K2TaNbO6 in P4/mmm by r2SCAN+SOC => mean atomic volume 13 Å³ per atom
Cd3SeTe2 in P3m1, No. 156, at 3 GPa by LDA => mean atomic volume 30 Å³ per atom
BiTiO3 in Pm-3m, at 2 GPa by WC => electronic DOS in a window of about ±0.2 eV centered on the Fermi energy 0.442 states/eV per atom
Mn2CoNi in Pmmm, No. 47, +2.25% biaxial strain in the (100) plane, other dimensions held by PBE => electronic DOS in a window of about ±0.4 eV centered on the Fermi energy 1.233 states/eV per atom, spin polarisation near the Fermi level -28.07 %, maximum site-projected spin moment 2.778 Bohr magnetons, strain energy 5.010 meV atom⁻¹, ⟨σ∥⟩ (tension positive) 4.896 GPa
Cd2ZnS2Se in Imm2, No. 44 by PBEsol => electron effective mass 0.10 m_0
RuCo2NiSi8 in P4/mmm, No. 123 by PBE => electronic DOS in a window of about ±0.4 eV centered on the Fermi energy 0.339 states/eV per atom
CaIrO3 in Cmcm, at 8 GPa by PET-OMat-S (machine-learned potential) => mean atomic volume 11 Å³ per atom [measured: CaIrO3 (Cmcm) at ambient pressure: volume 11.34 Å³/atom (diffraction)]
TaVS5 in Pm, No. 6 by PET-MAD-S 1.6 (machine-learned potential) (remark: without LO-TO splitting) => highest optical phonon frequency at Γ 410 cm-1
BN (boron nitride) in Fmm2, No. 42 by optB88-vdW (remark: without LO-TO splitting) => highest optical phonon frequency at Γ 1367 cm-1 [measured: BN (hexagonal, P63/mmc): highest zone-centre phonon 1370 cm⁻¹ (Lorentz oscillator parameters from literature infrared data)]
RbLaZr2O6 in Amm2, No. 38, on the lattice of KLaZr2O6 by PBE => mean distance to the closest neighbouring atom 2.201 Å, avg. NN distance at the Rb site (20 neighbors) 3.291 Å
KLiBrI in R3m, No. 160, at 1.5 GPa by PBE => unit-cell parameter a 4.312 Å, c lattice constant 22.25 Å, ρ_calc 3.517 g/cm^3, mean distance to the closest neighbouring atom 2.985 Å, avg. NN distance at the Li site (6 neighbors) 2.922 Å
Mg3Cd in Pm-3m, No. 221 by CHGNet 0.3.0 (machine-learned potential) (remark: without LO-TO splitting) => highest optical phonon frequency at Γ 177 cm-1
YInN2 in P4/nmm, No. 129, +1.5% biaxial strain in the (001) plane by PBE => strain energy 4.542 meV atom⁻¹, ⟨σ∥⟩ (tension positive) 3.370 GPa
GaSe (gallium selenide), sheet, -0.8% biaxial strain in its plane by HSE06@PBE => electron affinity (EA) 3.2 eV
Nb3Mo3CuAl in R3, +2.4% shear strain between [11-20] and [0001] by PBEsol => electronic DOS in a window of about ±0.2 eV centered on the Fermi energy 1.025 states/eV per atom, strain energy 2.860 meV atom⁻¹, shearing stress (τ) 2.478 GPa
Ge2Bi2Te5 in Cm, No. 8, +1% biaxial strain in the (010) plane by PBE => d_max from Bi to its first coordination shell 3.466 Å, strain perpendicular to the (010) plane -0.110 %